Calculated properties

compound & space group & case & theory & result & lab value \\
\hline
CaTe2O5 & P21/c & - & B3LYP & theoretical least direct gap 5.41 eV & - \\
columbite MgNb2O6 & - & - & PBE & lattice constant a 14.331 Å; lattice constant b 5.790 Å; lattice constant c 5.067 Å & a = 14.188, b = 5.7, c = 5.033 Å (diffraction, on the paper's own axes) \\
alpha-Bi2O3 & P21/c & - & RPBE & longitudinal speed of sound 2.37 km/s; transverse speed of sound 1.51 km/s; Debye temperature 177 K & Debye temperature 316 K (α) \\
monoclinic CrCl3 & - & - & vdW-DF3-opt2 & magnetic moment 0.75 μB per atom & CrCl3 (rhombohedral low-temperature phase, R-3): saturation moment per atom 0.75 μB (in a saturating field, 2 K, magnetization) \\
ZrSe3 & P21/m & - & revTPSS & volume 24.6 Å³ per atom & volume 23.89 Å³/atom (diffraction) \\
chalcostibite CuSbS2 & - & - & PBE & lattice constant a 6.140 Å; lattice constant b 3.836 Å; lattice constant c 14.503 Å & a = 6.016, b = 3.797, c = 14.499 Å (diffraction, on the paper's own axes) \\
β-Ga2O3 & - & - & HSEsol & static dielectric constant 10.5 & static permittivity 9.8 \\
PbFCl-type BiOBr & - & - & r2SCANh & theoretical least direct gap 3.49 eV & smallest direct gap 3.0 eV (293 K, optical absorption) \\
Ca2InNbO6 & P21/c & - & r2SCAN+rVV10 & theoretical least direct gap 4.26 eV & - \\
CsCl-type HfRu & - & - & r2SCAN+D3 & lattice constant a 3.218 Å & a = 3.225 Å (diffraction) \\
wurtzite CdSe & P63mc & geometry: r2SCAN-rVV10 & r2SCANh & theoretical band gap 1.66 eV & band gap 1.8 eV (295 K) \\
Ca12Al14O33 & I-4 & - & PBE & volume 14.9 Å³ per atom & - \\